DFT results

[PBE+D3] Si3CO8 (#5), +1.5% (001) biaxial strain: calculated band gap = 6.0 eV
[PBE] PtCo2RuSi8 (#160), -3% (0001) biaxial strain: calculated band gap = 0.0 eV
[HSE06] zirconium titanate (ZrTiO4) (#119), -1% (001) biaxial strain: calculated band gap = 3.9 eV; vs observed: unstrained ZrTiO4 (alloy, Pbcn): band gap 3.65 eV (diffuse reflectance at room temperature)
[optB86b-vdW] CuPtAsS2 (#36): calculated band gap = 0.0 eV
[HSEsol] Pt2ZrTiS8, sheet, on the lattice of Hf2ZrTiS8: calculated band gap = 1.6 eV
[LDA (VWN)] gamma-MgH2 (Pbcn), started as Pbcn: calculated band gap = 3.3 eV
[PBE0@PBE] LuGaAlN3 (Imm2): calculated band gap = 3.4 eV
[HSE06@PBE] GaInN2 (#156), +0.75% (0001) biaxial strain: calculated band gap = 1.5 eV; vs observed: In0.5Ga0.5N (alloy, wurtzite, P63mc): band gap 1.75 eV (film, 295 K, optical absorption)
[GW (G₀W₀@PBE)] GaIn2N3 (#139): calculated band gap = 0.8 eV
[HSE06@PBE] PtHfS2Se2 (#6), under +4.5% shear between [010] and [100]: calculated band gap = 0.8 eV
[B3LYP+D3(BJ)-ATM] Ga5As3Sb2 (R3m): calculated band gap = 0.0 eV; vs observed: GaAs0.6Sb0.4 (alloy, F-43m): band gap 0.95 eV (298 K, E0 transition; flash-evaporated films and bulk samples, optical measurement)
[TPSS] MoW2TaS8 (#187): calculated band gap = 0.0 eV